Simulation summary

Experimentally, unstrained Si (diamond cubic, Fd-3m) has a highest zone-centre phonon of 520 cm⁻¹ (single crystal, micro-Raman). GGA-PBEsol gives Si (elemental silicon) [Ia-3, #206] (under uniaxial strain of +1.2% in the [111] direction) (remark: without LO-TO splitting) a highest phonon wavenumber at q = 0 (without LO–TO splitting) of 451 cm-1.
GGA-PBEsol predicts that Ag2Au [I4/mmm] (on the lattice of Pd2Au) (remark: without LO-TO splitting) has a highest phonon wavenumber at q = 0 (without LO–TO splitting) of 203 cm-1.
r²SCAN predicts that Ag2CdSe4 [I41/a, #88] (P = 8 GPa) (remark: without LO-TO splitting) has a highest phonon wavenumber at q = 0 (without LO–TO splitting) of 245 cm-1.
r²SCAN gives Ta3Nb2W [Cmmm, #65] (remark: without LO-TO splitting) a highest phonon wavenumber at q = 0 (without LO–TO splitting) of 208 cm-1.
PET-OMat-S (machine-learned potential) predicts that HfTi4VN6 [P3m1, #156] (remark: without LO-TO splitting) has a highest phonon wavenumber at q = 0 (without LO–TO splitting) of 575 cm-1.
HSE06+D3 gives CSe2 [Cmce] (at 6 GPa) (remark: without LO-TO splitting) a highest phonon wavenumber at q = 0 (without LO–TO splitting) of 1331 cm-1.
r²SCAN predicts that Fr2Tl2I3Br [Pm] (+2% uniaxial strain along [001], other dimensions held) (remark: without LO-TO splitting) has a highest phonon wavenumber at q = 0 (without LO–TO splitting) of 71 cm-1.
HSE gives YRh2Sn [I4/mmm] (+4.5% shear strain between [110] and [001]) (remark: without LO-TO splitting) a highest phonon wavenumber at q = 0 (without LO–TO splitting) of 215 cm-1.
GGA-PBEsol gives InGa2AlP4 [Pmm2, #25] (remark: without LO-TO splitting) a highest phonon wavenumber at q = 0 (without LO–TO splitting) of 437 cm-1.
r²SCAN predicts that GaAl6As7 [I-4m2] (remark: without LO-TO splitting) has a highest phonon wavenumber at q = 0 (without LO–TO splitting) of 397 cm-1.
r²SCAN gives MgZnSeS [P1, #1] (constrained to the MgCdSeS lattice) (remark: without LO-TO splitting) a highest phonon wavenumber at q = 0 (without LO–TO splitting) of 301 cm-1.
r²SCAN predicts that CsK2TlCl4 [P2/m] (+1.6% biaxial strain in the (001) plane) (remark: without LO-TO splitting) has a highest phonon wavenumber at q = 0 (without LO–TO splitting) of 153 cm-1.
r²SCAN gives Mg2CdZnO4 [Pmmm, #47] (remark: without LO-TO splitting) a highest phonon wavenumber at q = 0 (without LO–TO splitting) of 571 cm-1.
GGA-PBEsol predicts that Ga5N4As [I-4m2, #119] (constrained to the Al5N4As lattice) (remark: without LO-TO splitting) has a highest phonon wavenumber at q = 0 (without LO–TO splitting) of 674 cm-1.
GGA-PBEsol predicts that CoNi2Ga3 [P4/mmm, #123] (remark: without LO-TO splitting) has a highest phonon wavenumber at q = 0 (without LO–TO splitting) of 238 cm-1.
GGA-PBEsol predicts that VPd2 [Immm, #71] (under uniaxial strain of -0.8% in the [001] direction) (remark: without LO-TO splitting) has a highest phonon wavenumber at q = 0 (without LO–TO splitting) of 231 cm-1.
Experiment gives unstrained CuInS2 (I-42d) a highest zone-centre phonon of 328 cm⁻¹ (infrared spectroscopy). LDA gives CuAu-ordered CuInS2 [P-4m2] (+1% biaxial strain in the (001) plane, other dimensions held) (remark: without LO-TO splitting) a highest phonon wavenumber at q = 0 (without LO–TO splitting) of 308 cm-1.
GGA-PBEsol gives Bi4O7 [P-1, #2] (-3% biaxial strain parallel to (100)) (remark: without LO-TO splitting) a highest phonon wavenumber at q = 0 (without LO–TO splitting) of 653 cm-1.
PET-OMat-S (machine-learned potential) predicts that cubic zirconium(II) oxide (remark: without LO-TO splitting) has a highest phonon wavenumber at q = 0 (without LO–TO splitting) of 385 cm-1.
GGA-PBEsol predicts that CoAsS (cobalt arsenide sulfide) [Pmn21, #31] (remark: without LO-TO splitting) has a highest phonon wavenumber at q = 0 (without LO–TO splitting) of 403 cm-1.
PET-MAD-S 1.6 (machine-learned potential) gives Ag2SnSTe2 [P3m1, #156] (remark: without LO-TO splitting) a highest phonon wavenumber at q = 0 (without LO–TO splitting) of 200 cm-1.
When CdS (F-43m) is measured, the highest zone-centre phonon is 246 cm⁻¹ (film, 4.1 nm, 100 K, in situ resonant Raman). GGA-PBEsol gives wurtzite CdS [P63mc] (remark: without LO-TO splitting) a highest phonon wavenumber at q = 0 (without LO–TO splitting) of 295 cm-1.
GGA-PBEsol predicts that Sr2ZnO3 [Pnma] (+2% biaxial strain in the (100) plane) (remark: without LO-TO splitting) has a highest phonon wavenumber at q = 0 (without LO–TO splitting) of 525 cm-1.
r²SCAN predicts that Mg2Zn2S3Te [Amm2] (at 4 GPa) (remark: without LO-TO splitting) has a highest phonon wavenumber at q = 0 (without LO–TO splitting) of 422 cm-1.
GGA-PBEsol predicts that CdPbF6 [R-3, #148] (+1.5% biaxial strain parallel to (0001)) (remark: without LO-TO splitting) has a highest phonon wavenumber at q = 0 (without LO–TO splitting) of 523 cm-1.
GGA-PBEsol predicts that ordered Cs0.25K0.75H [I4/mmm, #139] (biaxially strained by +2.4% in the (001) plane, cell otherwise fixed) (remark: without LO-TO splitting) has a highest phonon wavenumber at q = 0 (without LO–TO splitting) of 683 cm-1.
LDA predicts that AlLaAgIn [F-43m, #216] (remark: without LO-TO splitting) has a highest phonon wavenumber at q = 0 (without LO–TO splitting) of 160 cm-1.
MACE-MPA-0 (machine-learned potential) gives RbInSe [Cmcm, #63] (under uniaxial strain of -1% in the [010] direction) (remark: without LO-TO splitting) a highest phonon wavenumber at q = 0 (without LO–TO splitting) of 163 cm-1.
HISS predicts that HfFe5 [F-43m, #216] (P = 5 GPa) (remark: without LO-TO splitting) has a highest phonon wavenumber at q = 0 (without LO–TO splitting) of 410 cm-1.
r²SCAN predicts that YNiBi [P63/mmc, #194] (remark: without LO-TO splitting) has a highest phonon wavenumber at q = 0 (without LO–TO splitting) of 211 cm-1.
GGA-PBEsol gives SrPdRhGe2 [I-4m2, #119] (remark: without LO-TO splitting) a highest phonon wavenumber at q = 0 (without LO–TO splitting) of 226 cm-1.
r²SCAN gives Ni2AuAl [P4/mmm, #123] (remark: without LO-TO splitting) a highest phonon wavenumber at q = 0 (without LO–TO splitting) of 282 cm-1.